Computed values

PET-OMat-S (machine-learned potential) predicts that FePd3 (space group P63/mmc) has an average volume per atom of 14.7 A^3/atom.

hybrid DFT (HSE06) predicts that ordered Ga0.5Al0.5As (space group Pmc21) has an average volume per atom of 22.9 A^3/atom.

DFT-PBEsol gives chromium titanium aluminium carbide (space group P63/mmc) (at 10 gigapascals) an average volume per atom of 10.1 A^3/atom.

DFT-PBEsol gives Rh2NiAg3 (space group C2/m) an average volume per atom of 14.5 A^3/atom.

PET-OMAD-S+D3(BJ) (machine-learned potential) gives C10H6O6 (space group C2/c) (at 1.5 gigapascals) an average volume per atom of 8.9 A^3/atom. In the lab, C10H6O6 (C2/c) at ambient pressure shows a volume of 10.47 Å³/atom (296 K, diffraction).

r2SCAN+rVV10 predicts that Fe6In2SnPb3 (space group Imm2) (at 3 GPa) (remark: not the ground state) has an average volume per atom of 18.5 A^3/atom.

LAK gives anatase (titanium(IV) oxide) (under uniaxial strain of -1% in the [100] direction) an average volume per atom of 11.7 A^3/atom. In the lab, unstrained TiO2 (I41/amd) shows a volume of 11.17 Å³/atom (diffraction).

DFT (r2SCAN) predicts that Fe2Sc2Ta (space group Cmmm) has an average volume per atom of 17.2 A^3/atom.

hybrid DFT (HSE06) predicts that BaCa3O4 (space group Cmmm) has an average volume per atom of 15.7 A^3/atom.

DFT (r2SCAN) gives Co3Ni (space group P4/mmm) an average volume per atom of 10.7 A^3/atom.

OFR2 gives GaNiZr (space group P63/mmc) an average volume per atom of 15.6 A^3/atom.

r2SCAN+D4 gives C6H2B2Cl2S4 (space group P-1) an average volume per atom of 17.9 A^3/atom.

DFT (LDA) predicts that Ag2Tl3Zn3 (space group R32) has an average volume per atom of 19.1 A^3/atom.

PET-OMat-S (machine-learned potential) predicts that Ni5RuSi6 (space group Pmm2) (remark: doubtful: it relaxed to a cell whose proportions differ from the given one's by over 8%) has an average volume per atom of 11.9 A^3/atom.

DFT-PBEsol predicts that Al8P7As (space group Fmm2) has an average volume per atom of 20.8 A^3/atom.

DFT-PBEsol gives RbSe2Yb (space group R-3m) (under biaxial strain of -1% in the (0001) plane) (remark: doubtful: two programs disagree under PBEsol) an average volume per atom of 29.3 A^3/atom.

optB88-vdW predicts that InGaAsSb (space group P4/mmm) (at 0.5 GPa) has an average volume per atom of 25.0 A^3/atom.

DFT-PBEsol predicts that GaInN5Sc3 (space group Imm2) has an average volume per atom of 11.2 A^3/atom.

DFT (r2SCAN) gives NaC (space group Immm) an average volume per atom of 17.5 A^3/atom. When it is measured, the volume is 18.05 Å³/atom (diffraction).

hybrid DFT (HSE06) gives CoHf5Mn4 (space group P4/mmm) (remark: doubtful: it relaxed to a cell whose proportions differ from the given one's by over 8%) an average volume per atom of 17.6 A^3/atom.

PET-MAD-S 1.6 (machine-learned potential) gives MgCdTe2 (space group Amm2) an average volume per atom of 34.8 A^3/atom.

DFT (r2SCAN) predicts that γ-lithium orthophosphate (under biaxial strain of +2% in the (010) plane) has an average volume per atom of 10.0 A^3/atom. Experimentally, unstrained Li3PO4 (Pnma) has a volume of 9.85 Å³/atom (diffraction).

DFT-PBEsol predicts that Ge4SiSn (space group P3m1) has an average volume per atom of 24.2 A^3/atom.

DFT (r2SCAN) predicts that BrCsI2Sn (space group Pmmm) (initial symmetry P21/m) has an average volume per atom of 44.3 A^3/atom.

DFT (r2SCAN) predicts that BaGeLi2S4 (space group I-4) has an average volume per atom of 25.7 A^3/atom.

DFT-PBEsol gives Co2In2LaY3 (space group Cm) (under biaxial strain of +1% in the (001) plane) an average volume per atom of 23.8 A^3/atom.

DFT (r2SCAN) predicts that Al3As6In4N (space group R3m) has an average volume per atom of 24.1 A^3/atom.

CHGNet 0.3.0 (machine-learned potential) gives NiRu (space group Pm-3m) an average volume per atom of 12.6 A^3/atom.

DFT (r2SCAN) predicts that BeCd2SeTe2 (space group Imm2) has an average volume per atom of 28.3 A^3/atom.

hybrid DFT (HSE06) predicts that Pb4SSeTe2 (space group Imma) (Imma-ordered, unlike-pair fraction 62%) has an average volume per atom of 31.4 A^3/atom.

HSEsol gives Ag2Br4CsTl (space group I222) an average volume per atom of 34.4 A^3/atom.

r2SCAN+D3(BJ)-ATM predicts that C12H4I4Te2S4 (space group P-1) has an average volume per atom of 20.0 A^3/atom.